First-principles data

| Compound | Symmetry | Case | expt. | Method | Remark | Calculated Eg [eV] |
|---|---|---|---|---|---|---|
| platinum zirconium fluoride PtZrF6 | #148 | - | - | EV93 | - | 0.00 |
| Ga2SeSTe | Cc | - | - | DSH | - | 3.23 |
| indium tin sulfide In2SnS | #122 | biaxial ε∥ = +0.75%, (001) plane | - | DFT (PBEsol) | - | 0.00 |
| ZnHgSe2 | Cm | +2% uniaxial strain along [001] | - | TPSSh | - | 0.65 |
| barium indium oxide BaInO3 | #221 | - | - | r2SCAN meta-GGA | - | 0.00 |
| Lu2OSeF2 | #166 | biaxial ε∥ = +1%, (11-20) plane | - | HSE06 hybrid DFT | - | 3.69 |
| ordered LiSn0.5Ge0.5Se1.5S0.5 | #8 | (100) plane strained biaxially by +1.6%, remaining dimensions unchanged | - | DFT (PBEsol) | - | 1.44 |
| AgBrCl | P21/m | +2% uniaxial strain along [010], other dimensions held | - | rev-vdW-DF2 | - | 0.00 |
| K2OsZnC6N6 | Fm-3m | - | - | HSE06 hybrid DFT | - | 4.55 |
| Nb3W4Mo | P4/mmm | - | - | r²SCAN+SOC | - | 0.00 |
| lithium thallium sulfide LiTlS | #156 | - | - | N12-SX | - | 2.02 |
| In2Te2BrI | Cm | - | - | r²SCAN+D3(BJ) | - | 1.48 |
| Y2AgHgGa4Al2 | #21 | - | - | vdW-DF3-opt2 | - | 0.00 |
| ReSSe | C2/m | - | ReSSe (alloy, P-1): optical gap = 1.39 eV (exciton peak in optical absorption) | r²SCAN+rVV10 | - | 0.00 |
| strontium bismuth oxide Sr2Bi2O7 | #74 | under uniaxial strain of -2.4% in the [001] direction | - | MS1 | - | 0.87 |
| Lu3ScS8 | P1 | - | - | r2SCAN meta-GGA | - | 2.00 |
| LaCO3F | #189 | +1.2% [0001]/[11-20] shear strain | - | HISS+SOC | - | 7.84 |
| strontium lead fluoride SrPbF6 | #148 | - | - | WC | - | 3.09 |
| HfTiN2S | #107 | biaxial ε∥ = -0.5%, (001) plane | - | r2SCAN meta-GGA | - | 1.06 |
| BaCu2Si2N | #69 | - | - | HSE06 hybrid DFT | - | 0.00 |
| pyrochlore Lu2Ti2O7 | Fd-3m | at 6 GPa | - | DFT (PBEsol) | - | 2.58 |
| In7P2As4Sb | #160 | - | - | r2SCAN meta-GGA | - | 0.00 |
| strontium magnesium cobalt oxide Sr3Mg2CoO6 | #5 | - | - | BLYP+U+SOC | - | 2.10 |
| platinum indium nitride Pt6In2N | #225 | - | - | HSE06 hybrid DFT | - | 0.00 |
| MgAs2S6 | #12 | - | - | HSE06 hybrid DFT | doubtful: the k-points may have missed a band edge, or a crossing of bands | 0.16 |
| rubidium beryllium chloride RbBeCl3 | #36 | +2.4% [001] uniaxial strain, lateral dimensions fixed | - | r2SCAN meta-GGA | - | 6.01 |
| lanthanum zinc nickel antimonide La2ZnNiSb2 | #187 | - | - | HISS+SOC | - | 0.00 |
| chalcopyrite MgSiP2 | - | under uniaxial strain of +1% in the [100] direction | unstrained MgSiP2 (chalcopyrite, I-42d): band gap = 2.03 eV | HSE06 hybrid DFT | - | 1.97 |
| NaGaSe2 | I-42d | - | - | HSE06 hybrid DFT | - | 2.82 |
| Ba2Mn2FeCoP4 | C222 | at 6 GPa | - | HSEsol+SOC | - | 0.00 |
| B2PSb | #115 | - | - | HSE06 hybrid DFT | - | 1.21 |
| AgCuZnGeTe4 | #82 | biaxial ε∥ = +0.75%, (001) plane | - | DFT-LDA | - | 0.00 |